DFT results

At the r2SCAN level, KCuS (Pnma) shows a calculated E_gap of 1.95 eV. According to r2SCAN, NbSiAs (P4/nmm) has a calculated E_gap of 0.00 eV. In experiments on it, the band gap is 0 eV (PbFCl type, a metal, no gap). According to G0W0 with spin-orbit coupling, Cs2KBiCl6 (P2_1/c) has a calculated E_gap of 5.46 eV. Experimentally, Cs2KBiCl6 (Fm-3m) has an optical gap of 3.35 eV (powder, diffuse reflectance). At the HSE06 level, CsInTi2O6 (P-1) shows a calculated E_gap of 4.84 eV. According to HSE06, PbCdI4 (C2/m) has a calculated E_gap of 2.79 eV. At the HSE06 level, Cd2I3 (P-3m1) shows a calculated E_gap of 2.66 eV. At the HSE06 level, α-quartz GeO2 shows a calculated E_gap of 5.49 eV. Experimentally, it has a band gap of 6.6 eV (hexagonal, quartz type). According to PBE, Rh6Ge4Bi (P-6m2) has a calculated E_gap of 0.00 eV. According to an optimally tuned hybrid with spin-orbit coupling, Cs4ICl3 (Im-3m) has a calculated E_gap of 7.26 eV. At the r2SCAN level, Na2ZnF4 (Pbca) shows a calculated E_gap of 5.10 eV. According to r2SCAN, Np2NiB2N2 (P-4m2) has a calculated E_gap of 0.00 eV. At the HSE06 level, PtTeS (P31c) shows a calculated E_gap of 0.64 eV. At the r2SCAN level, ThRuSi (P4/nmm) shows a calculated E_gap of 0.00 eV. At the r2SCAN+rVV10 level, CuGaSiTe4 (I-4) shows a calculated E_gap of 1.09 eV. At the r2SCAN level, IrPt3Al4H (R3) (without spin polarization) shows a calculated E_gap of 0.00 eV. At the HSE06 level, K2NiF4-type Rb2ZnF4 (I4/mmm) shows a calculated E_gap of 6.80 eV. According to HSE06, NaLaTiO4 (P4/nmm) has a calculated E_gap of 4.28 eV. According to r2SCAN, IrTaO4 (P2_12_12) has a calculated E_gap of 1.64 eV. At the r2SCAN level, FrGaF4 (P-62m) shows a calculated E_gap of 6.26 eV. At the HSE06 level, CsKWO4 (C2/m) shows a calculated E_gap of 6.24 eV. At the HSE06 level, CdAl2O(BO3)2 (R32) shows a calculated E_gap of 5.48 eV. According to HSE06, Ba3AlP3 (Cmce) has a calculated E_gap of 1.34 eV. According to r2SCAN, PtZnSi (P4/nmm) has a calculated E_gap of 0.00 eV. According to HSE06, LiZn2InO4 (I-4) has a calculated E_gap of 2.70 eV.